Computed values

Q: What does r2SCAN+rVV10 give for monoclinic YCI [C2/m]?
A: The formation energy per atom is -1.06 eV per atom.

Q: What does PBE give for Zr2SbI2 [P-3m1]?
A: The formation energy per atom is -0.71 eV per atom.

Task: estimate the r2SCAN+rVV10 result for hexagonal K6CdTe4 [P63mc].
Answer: formation energy per atom -1.15 eV per atom

Task: estimate the r2SCAN+rVV10 result for tetragonal Cd2PCl [I-42d].
Answer: formation energy per atom -0.57 eV per atom

Task: estimate the r2SCAN result for hexagonal Ba3Nb6Si4O26 [P-62m].
Answer: formation energy per atom -3.10 eV per atom

Q: What does r2SCAN give for monoclinic sodium vanadium trioxide [Cc]?
A: The formation energy per atom is -2.44 eV per atom.
As measured, NaVO3 (monoclinic, C2/c) has a formation enthalpy of -1145 kJ/mol (298 K).

Q: What does r2SCAN give for Ti2Ni-type Hf2Rh?
A: The formation energy per atom is -0.64 eV per atom.
Experimentally, it has a formation enthalpy of -0.693 eV per atom (give or take 0.016).

Task: estimate the PBEsol result for RbNa2 [Imma].
Answer: formation energy per atom 0.03 eV per atom